Calculated properties

[an estimate of Ce³⁺'s light (PBEsol ΔSCF and a learned potential's force constants)] cubic yttrium hydride oxide [F-43m, no. 216]: estimated Stokes shift of Ce³⁺ = 0.21 eV, estimated width of each of Ce³⁺'s two emission bands at 300 K = 256 meV
[an estimate of Ce³⁺'s light (PBEsol ΔSCF and a learned potential's force constants)] Ca2YF7 [C2], site: Ca1: estimated Stokes shift of Ce³⁺ = 0.17 eV, estimated width of each of Ce³⁺'s two emission bands at 300 K = 167 meV
[an estimate of Ce³⁺'s light (PBEsol ΔSCF and a learned potential's force constants)] cubic YOF [F-43m]: estimated Stokes shift of Ce³⁺ = 0.04 eV, estimated width of each of Ce³⁺'s two emission bands at 300 K = 85 meV
[an estimate of Ce³⁺'s light (PBEsol ΔSCF and a learned potential's force constants)] calcium silicon nitride [I-42d, no. 122]: estimated Stokes shift of Ce³⁺ = 0.20 eV, estimated width of each of Ce³⁺'s two emission bands at 300 K = 181 meV